DFT results

DFT (PBE) run on PdNiGeSi (space group Pmn21), (010) surface, 17.1 Å film finished: vacuum work function = 4.71 eV
DFT (PBEsol) run on VS (space group Pnma), (001) surface, 8.6 Å film finished: vacuum work function = 4.50 eV
revPBE run on KFe2As2 (101) surface (space group I4/mmm), 7.1 Å thick film finished: vacuum work function = 3.76 eV
rev-vdW-DF2 run on theta-tantalum nitride (11-20) surface, 8.9 Å thick film finished: vacuum work function = 4.69 eV; vs experimental value: TaN (phase not stated): work function 4.3 eV (film, approximate, gate metal)
DFT (PBE) run on MnPt3, (111)-cut slab, ca. 9 Å thick, outermost manganese exchanged for molybdenum finished: vacuum work function = 5.40 eV
DFT (PBE) run on PdNiBi2 (space group P-3m1), (11-20) surface, 8.4 Å film finished: vacuum work function = 4.17 eV
DFT (PBEsol) run on MoN (molybdenum mononitride) (space group P6_3/mmc), (11-20)-oriented surface, 5.7 Å thick film finished: vacuum work function = 4.24 eV; vs experimental value: MoN (phase not stated): work function 5.33 eV (capacitor top electrode material)
DFT (PBE) run on AgCuAl2 (11-20) surface (space group R3m), 8.6 Å thick film finished: vacuum work function = 4.07 eV
DFT (PBE) run on AlCu (10-10) surface (space group R-3m), 4.8 Å thick film finished: vacuum work function = 4.32 eV
SCAN run on bcc niobium (110) surface, 11.5 Å thick film finished: vacuum work function = 4.61 eV; vs experimental value: work function 4.63 eV ((110) face)
DFT (PBEsol) run on Ti4CN (100) surface (space group I-4m2), 8.3 Å thick film finished: vacuum work function = 3.55 eV
DFT (PBE) run on HfZrVN3 (space group P3m1), (11-20) surface, 4.7 Å film (remark: doubtful) finished: vacuum work function = 3.45 eV
DFT (PBE) run on CV2 (10-10) surface (space group P-3m1), 5.0 Å thick film finished: vacuum work function = 2.85 eV
DFT (PBEsol) run on MgZn2-type ZrRu2 (10-10) surface, 4.4 Å thick film finished: vacuum work function = 3.86 eV
optB88-vdW run on CdSnAs2 (cadmium tin arsenide) (space group R-3m), (11-20)-oriented surface, 8.0 Å thick film finished: vacuum work function = 4.84 eV
DFT (PBEsol) run on Ru2ZnSi (110) surface (space group P4/mmm), 6.2 Å thick film finished: vacuum work function = 4.85 eV